PBE+D3(BJ) predicts that orthorhombic Ga2B2N3P (Pmm2) (at 4 gigapascals) has a volume of 10 Å³/atom.

GGA-PBEsol gives tetragonal ordered Zr0.5Ti0.5Se2 (P-4m2) a volume of 22 Å³/atom. In experiments on Zr0.5Ti0.5Se2 (P2/m), the volume is 23.13 Å³/atom (diffraction).

optB88-vdW predicts that WSSe (R3m) has a volume of 20 Å³/atom.

PBE+U gives rhombohedral Sr3CdCrO6 (R-3c) a volume of 14 Å³/atom.

GGA-PBEsol predicts that rhombohedral WNb2Mo3Co7 (R3m) has a volume of 13 Å³/atom.

GFN1-xTB (tight binding) gives tetragonal Al5P2As2Sb (I-4m2) a volume of 22 Å³/atom.

PET-MAD-S 1.6 (machine-learned potential) gives orthorhombic Ag4Bi (Ccce) (at 1 gigapascals) a volume of 21 Å³/atom.

r²SCAN gives fcc Cu a volume of 11 Å³/atom. Experiment gives it a volume of 11.60 Å³/atom (diffraction).

DFT-LDA predicts that rhombohedral Fe3Co3Si2 (R3m) (biaxially strained by -0.5% in the (0001) plane) has a volume of 10 Å³/atom.

GGA-PBEsol gives beta-CdAu a volume of 18 Å³/atom. When it is measured, the volume is 18.30 Å³/atom (diffraction).

DFT-LDA gives trigonal Ge3SSeTe (P3m1) (biaxially strained by -2.25% in the (11-20) plane) a volume of 21 Å³/atom.

GGA-PBEsol gives tetragonal Ni6SiTe2 (I4mm) a volume of 14 Å³/atom.